crystal & symmetry & system & measured & theory & remark & top zone-centre optical mode [cm⁻¹] \\
\hline
ZrCo3Ge4 & Pm & - & - & MACE-MPA-0 (machine-learned potential) & without LO-TO splitting & 277 \\
HgGaSbSe & R3m & - & - & PBEsol & without LO-TO splitting & 227 \\
CS14 & R-3m & at 0.5 GPa & - & HSE06+D3 & without LO-TO splitting & 1567 \\
ScMn2Ga4 & I4/mmm & - & - & HSE06 & doubtful; without LO-TO splitting & 288 \\
TaRhCo4 & F-43m & - & - & r2SCAN & doubtful; without LO-TO splitting & 352 \\
Cr3Sn & Pm-3n & - & - & SevenNet-0 (machine-learned potential) & without LO-TO splitting & 289 \\
Pd8AgAu & P2/m & - & - & EAM (force field) & without LO-TO splitting & 204 \\
Ca2Lu2O5 & P4/mmm & - & - & HISS+SOC & without LO-TO splitting & 767 \\
C2H6N4Se2 & P21/c & - & - & r2SCAN+D3(BJ) & without LO-TO splitting & 3403 \\
Al4GaN5 & I-4m2 & - & - & PBEsol & without LO-TO splitting & 835 \\
RhCo4Ni & P3m1 & - & - & MACE-MPA-0 (machine-learned potential) & without LO-TO splitting & 256 \\
strontium lanthanum gallate & I4mm & on the lattice of SrLaAlO4 & unstrained SrLaGaO4 (alloy, I4/mmm): highest zone-centre phonon = 663.2 cm⁻¹ (300 K, infrared reflectance fit) & r2SCAN & without LO-TO splitting & 733 \\
InAlW2O8 & P-3m1 & - & - & MACE-MPA-0 (machine-learned potential) & without LO-TO splitting & 981 \\
gallium antimonide & - & - & highest zone-centre phonon = 226 cm⁻¹ (by Raman scattering, on a bulk sample) & PET-OMAD-S (machine-learned potential) & without LO-TO splitting & 214 \\
Na3Ag3Zn2NiO6 & P31m & - & - & PET-OMat-S (machine-learned potential) & without LO-TO splitting & 489 \\
TiSiC2 & P63mc & +3.6% shear strain between [0001] and [11-20] & - & PBEsol & without LO-TO splitting & 792 \\
C10H6N2O4 & P-1 & at 3 GPa & - & rVV10 & without LO-TO splitting & 3221 \\
BaRhPb3 & I4mm & - & - & PET-OMat-S (machine-learned potential) & without LO-TO splitting & 155 \\
In3Se2S2 & C2/m & - & - & MACE-MPA-0 (machine-learned potential) & without LO-TO splitting & 232 \\
Ti4AlGeC2 & P-6m2 & - & - & PET-OMat-S (machine-learned potential) & without LO-TO splitting & 639 \\
TaSiCSn & Pmm2 & - & - & MACE-MPA-0 (machine-learned potential) & without LO-TO splitting & 622 \\
Hf3TiFe8 & R3m & - & - & PBEsol & doubtful; without LO-TO splitting & 377 \\
Ti2Pd4Ni2B & I4/mmm & - & - & r2SCAN & without LO-TO splitting & 597 \\
CaZnO2 & Pmmn & - & - & PBEsol & without LO-TO splitting & 502 \\
C30H32N2O2 & P-1 & at 3 GPa & - & r2SCAN+D3(BJ) & without LO-TO splitting & 3212 \\
TaCu3 & P63/mmc & - & - & EAM (force field) & without LO-TO splitting & 268 \\
ZrW3 & Immm & - & - & EAM (force field) & without LO-TO splitting & 253 \\
TiNb2CoCu6 & P4mm & - & - & PET-OMat-S (machine-learned potential) & without LO-TO splitting & 269 \\
BaRhAsO6 & P-31c & - & - & MACE-MPA-0 (machine-learned potential) & without LO-TO splitting & 630 \\
ScHf2TiC4 & P2/m & - & - & PET-OMAD-S (machine-learned potential) & without LO-TO splitting & 670 \\
CrCo2Ir2ZnGa2 & P4mm & - & - & MACE-MPA-0 (machine-learned potential) & without LO-TO splitting & 235 \\
W2Ta3Ni & P4/mmm & - & - & HSE06 & without LO-TO splitting & 197 \\